Calculated properties

Crystal; Symmetry; System; Theory; Remark; Result; expt.
AlCuF4; P-43m, cubic; P = 6 GPa; DFT-r2SCAN; -; "a-axis lattice constant 4.223 angstrom; crystal density 3.670 g/cc; ⟨dNN⟩ 1.720 angstrom; minimum first-shell coordination distance d_min of Al 1.666 angstrom; maximum distance from Al to its first-shell neighbors 1.666 angstrom; (V − V0)/V0 -7.302 %"; -
alpha-TeO2; P41212; +3% biaxial strain in the (001) plane; DFT-HSE06; -; theoretical band gap Eg 3.9 eV; unstrained TeO2 (P41212): optical gap = 3.5 eV
La8OPd2S3Se2; C2/m, monoclinic; P = 4.5 GPa; MS-PBEl; -; theoretical band gap Eg 0.0 eV; -
Cd2N4NbW; P-6m2, hexagonal; P = 10 GPa; DFT-r2SCAN; -; DOS within ~0.2 eV of EF 0.344 states/eV per atom; -
BeHgZn2Te2Se2; P1; -; DFT-HSE06; -; theoretical band gap Eg 1.9 eV; -
Cd5Mg2Se7; R3m, rhombohedral; -; AM05; -; conduction-band effective mass 0.10 mₑ; -
C4H10NO5Re; Pca21, orthorhombic; P = 1 GPa; HSEsol+SOC; doubtful; directionally averaged hole effective mass (harmonic mean) 7.238 mₑ; -
Ge5Se5SnTe; P2/m, monoclinic; -; SCAN+rVV10; -; "R(589 nm) 75.40 %; index of refraction n for 589 nm light 4.038; Im(ñ) at 589 nm 6.347; index of refraction n for 193 nm light 0.838; Im(ñ) at 193 nm 1.227"; -
α-cristobalite germanium dioxide; P41212, tetragonal; -; DFT-PBEsol; without LO-TO splitting; maximum zone-center phonon frequency (no LO-TO splitting) 908 cm-1; GeO2 (rutile-type, P42/mnm): highest zone-centre phonon = 873 cm⁻¹ (300 K, micro-Raman spectroscopy)
MoAl2; I4/mmm; -; MS-B86bl; -; "DOS within ~0.2 eV of EF 0.907 states/eV per atom; mean Fermi velocity ⟨vF⟩ 3.092 10⁵ m/s"; -
ZrCoSi; Pnma; -1.2% biaxial strain in the (010) plane; DFT-r2SCAN; -; "DOS within ~0.4 eV of EF 0.659 states/eV per atom; strain-induced change in total energy 4.322 meV/atom; mean in-plane stress σ∥ (positive = tensile) -4.012 GPa"; -
IrMoSi; P-62m, hexagonal; -; WC; -; theoretical band gap Eg 0.0 eV; -
Hf2Al2C3; C2/m; -; DFT-r2SCAN; -; V/N 13 Å3/atom; -
AgLuPb; P63mc, hexagonal; -; DFT (LDA); -; DOS within ~0.2 eV of EF 0.170 states/eV per atom; -
Y2NiZn; P21/m; -; DFT-HSE06; -; DOS within ~0.2 eV of EF 0.658 states/eV per atom; -
Al6Co5Pt; Cmmm, orthorhombic; -; DFT-r2SCAN; -; magnetization M 0.2 μ_B/atom; -
Pb3Se2Sn2Te3; C2/m, monoclinic; -; PET-OMat-S (machine-learned potential); -; formation enthalpy -0.4 eV/atom; -
3R-molybdenum disulfide; R3m, rhombohedral; applied [11-20]–[0001] shear of +2.25%; HSE06+D3; -; theoretical band gap Eg 1.6 eV; -
Ga2InNi6; C2/m, monoclinic; -; DFT-r2SCAN; -; formation enthalpy -0.1 eV/atom; -
CoInPt6; P4/mmm, tetragonal; -; DFT-PBEsol; not the ground state; formation enthalpy -0.2 eV/atom; -
Cd5S3Se3Zn; P3m1, trigonal; -2.25% (10-10) biaxial strain; Stillinger-Weber (force field); -; "strain-induced change in total energy 10.18 meV/atom; mean in-plane stress σ∥ (positive = tensile) -2.904 GPa"; -
LuMn6Se8; Fm-3m, cubic; -; DFT-HSE06; not the ground state; V/N 31 Å3/atom; -
Bi4Se4TeS; C2/m; -; r²SCAN+rVV10; -; conduction-band effective mass 0.16 mₑ; -
Co4CuPd; P-6, hexagonal; -; DFT-PBEsol; -; formation enthalpy 0.1 eV/atom; -
Cs2Li4O6W; P-3m1, trigonal; -; DFT-HSE06; -; formation enthalpy -1.9 eV/atom; -
Sr3Y2Cu2O5Se2; I4/mmm; -; DFT-r2SCAN; -; conduction-band effective mass 0.27 mₑ; -
C6H8FNS2; P41; -; r²SCAN+D3(BJ); -; formation enthalpy -0.2 eV/atom; -
La2Bi4O9; C2; -; DFT-PBEsol; -; V/N 16 Å3/atom; -
cubic perovskite potassium niobate; -; uniaxial [001] strain of +1%; DFT-PBEsol; -; "photon energy at which the absorption coefficient reaches 10 μm⁻¹ 2.388 eV; R(589 nm) 24.51 %; index of refraction n for 589 nm light 2.961; Im(ñ) at 589 nm 0.035; index of refraction n for 193 nm light 1.731"; unstrained KNbO3 (Amm2): refractive index = 2.3
MgCdRh8Zn4Si2; I4/mmm; -; optPBE-vdW; -; formation enthalpy -0.5 eV/atom; -
Br2C4F6Te; C2/c, monoclinic; P = 3 GPa; HSE06+D3; -; theoretical band gap Eg 3.4 eV; -
C12H4I4O2S4; P-1, triclinic; P = 8 GPa; r²SCAN+rVV10; -; "maximum distance from H to its first-shell neighbors 1.075 angstrom; (V − V0)/V0 -20.94 %"; -